Simulation summary

We ran WC on GaBr2I [P6_3/mmc] and found that its theoretical band gap is 0.95 eV.

When BiAsTe2S [P2/m] is calculated with r2SCAN+D3(BJ), the theoretical band gap is 0.45 eV.

We ran HSE06 hybrid DFT on TiMoAlN [P-6m2] and found that its theoretical band gap is 0.00 eV.

When TiCuAl2 [P4/mmm] is calculated with LDA+SOC, the theoretical band gap is 0.00 eV.

When Ti2Rh2Co3Ni [Fmmm] (+2.4% [001] uniaxial strain, lateral dimensions fixed) is calculated with rev-vdW-DF2, the theoretical band gap is 0.00 eV.

When HfZr2Zn3Al6 [C2/m] is calculated with HSE03+SOC, the theoretical band gap is 0.00 eV.

We ran HSEsol on Co2FeSi [Fm-3m] and found that its theoretical band gap is 0.00 eV.

When GaAl5N5P [P3m1] ((0001) in-plane biaxial strain of +3%, no out-of-plane cell relaxation) is calculated with vdW-DF-cx, the theoretical band gap is 0.00 eV.

We ran BEEF-vdW on Cs2SnBrCl3I2 [Fmm2] (+1% isotropic strain within the (100) plane) and found that its theoretical band gap is 1.18 eV.

When VCu3 [P4/mmm] is calculated with DFT (PBEsol), the theoretical band gap is 0.00 eV.

When Zn2OS [I-42d] (-3.6% isotropic strain within the (100) plane) is calculated with AM05, the theoretical band gap is 1.40 eV. In experiments on ZnO0.5S0.5 (alloy), the band gap is 2.6 eV (film).

When Na3TaSSe3 [R3m] is calculated with HSE06 hybrid DFT, the theoretical band gap is 3.71 eV.

When Cs4Cu3Ag [Pmm2] (+2% isotropic strain within the (001) plane) is calculated with BEEF-vdW, the theoretical band gap is 0.00 eV.

When Mg3HgS4 [P-43m] (-2.25% [001] uniaxial strain, lateral dimensions fixed) is calculated with DFT-LDA, the theoretical band gap is 2.00 eV.

We ran M05 on CaFe2O4-type SrIn2O4 ((010) in-plane biaxial strain of -3%, no out-of-plane cell relaxation) and found that its theoretical band gap is 4.80 eV. Experimentally, unstrained SrIn2O4 (orthorhombic, Pnma) has a band gap of 3.67 eV (powder, diffuse reflectance).

When GaAl4N5 [Imm2] is calculated with HSE06 hybrid DFT, the theoretical band gap is 4.40 eV.

When CsNaZnS2 [I-4m2] is calculated with PBEsol0, the theoretical band gap is 3.75 eV.

We ran mBEEF on K2InI5 [C2] and found that its theoretical band gap is 2.37 eV.

We ran HSE03 on MgInAlSe2S2 [C2] and found that its theoretical band gap is 2.85 eV.

When WV3C4 [Amm2] is calculated with HSE06 hybrid DFT, the theoretical band gap is 0.00 eV.

We ran HSE06 hybrid DFT on In2AlGaAs2Sb2 [Pm] (-1.5% isotropic strain within the (001) plane) and found that its theoretical band gap is 0.54 eV.

We ran rev-vdW-DF2+U on TlInMo2O8 [P-3m1] and found that its theoretical band gap is 4.39 eV.

When GeSiO4 [Cmmm] is calculated with revPBE0, the theoretical band gap is 6.06 eV.

When Sn3O4 [P2_1/c] (+2% [001] uniaxial strain, lateral dimensions fixed) is calculated with HSE12s, the theoretical band gap is 2.45 eV. When Sn3O4 (P21/c) is measured, the band gap is 2.46 eV (powder, nanostructure, UV-vis diffuse reflectance).